r2SCAN+rVV10 run on CmTe2 (space group P4/nmm) finished: Cm spin moment magnitude (with SOC) = 6.72 μ_B
r2SCAN+rVV10 run on Rb3AgTe2 (space group R-3c) finished: average Bader volume of Rb = 33.1 Å^3, average Bader volume of Ag = 38.8 Å^3, average Bader volume of Te = 61.8 Å^3
r²SCAN run on Ga1 Nb4 Zn1 (space group P4/mcc) finished: mean ε2 over 800–2500 nm (interband only, no Drude term) = 40
r2SCAN+rVV10 run on Cs3AgPo (space group P63/m) finished: Re εr at 633 nm wavelength = 4.3, absorptive part ε2 of the complex permittivity for 633 nm light = 1.3
r2SCAN+rVV10 run on RbHgTlTe (space group F-43m) finished: average Bader volume of Rb = 25.6 Å^3, average Bader volume of Hg = 35.1 Å^3, average Bader volume of Tl = 32.0 Å^3, average Bader volume of Te = 45.6 Å^3
r²SCAN run on Au1 C2 S1 Zr4 (space group P-6m2) finished: volume per atom = 16 A^3/atom
r2SCAN+rVV10 run on β′-As2Te3 (space group P21/m) finished: Te 5p orbital occupancy per atom = 4.1, occupied Te 5p band center relative to the valence band maximum = -2.77 eV
r2SCAN+U+rVV10 run on Cl6 Mn1 V1 (space group P1) finished: local magnetic moment on Mn = 3.87 μ_B, local magnetic moment on V = 1.67 μ_B
r2SCAN+rVV10 run on Ge1 La6 P2 Se3 (space group C2/m) finished: G = 42.2 GPa, Young's modulus of elasticity = 106 GPa, Poisson's ratio ν = 0.26, crystallographic density Dx = 5.86 g cm⁻³, modulus of hydrostatic compression = 72.9 GPa, universal elastic anisotropy index = 1.2
r²SCAN run on Cu2 Si1 Sn1 Y2 (space group P-6m2), 119Sn Mössbauer resonance finished: Sn IS vs. CaSnO3 or SnO2 = 1.64 mm/s, electric quadrupole splitting at the tin nucleus = -0.40 mm/s, principal component of the electric field gradient at the tin site = 4.86 ×10²¹ V/m², quadrupole asymmetry parameter for tin = 0.00
r²SCAN run on In13 Mg3 (space group P4/mmm) finished: enthalpy of formation = 0.0 eV atom⁻¹
r2SCAN+rVV10 run on Ag1 B2 Cl8 Tl1 (space group R-3) finished: abs(CQ) for B = 0.123 MHz, highest pure quadrupole resonance frequency of boron = 0.062 MHz
r²SCAN run on CaAu2Al5 (space group Immm) finished: single-crystal elastic constant C11 = 145 GPa, single-crystal elastic constant C12 = 62.9 GPa, single-crystal elastic constant C13 = 47.8 GPa, single-crystal elastic constant C22 = 172 GPa, single-crystal elastic constant C23 = 68.4 GPa, single-crystal elastic constant C33 = 171 GPa
HSE run on manganese dioxide (MnO2) (space group I4/m) finished: largest sphere-integrated Mn moment magnitude = 2.61 μ_B [experiment: MnO2 (rutile, P42/mnm): ordered moment 2.34 μB (for Mn, neutron scattering)]
r²SCAN run on Cu8 Ga1 Zn2 (space group C2/m) finished: mean Bader charge on copper atoms = -0.08 e, mean Bader charge on zinc atoms = 0.20 e, mean Bader charge on gallium atoms = 0.25 e
r²SCAN run on Au1 Ba2 Pd4 Sn3 (space group P-4m2) finished: volume-specific absorption cross-section σ_abs/V of a small sphere in H₂O (400–700 nm) = 30 μm²/μm³, volume-specific absorption cross-section σ_abs/V of a small sphere in H₂O (700–1350 nm) = 6.7 μm²/μm³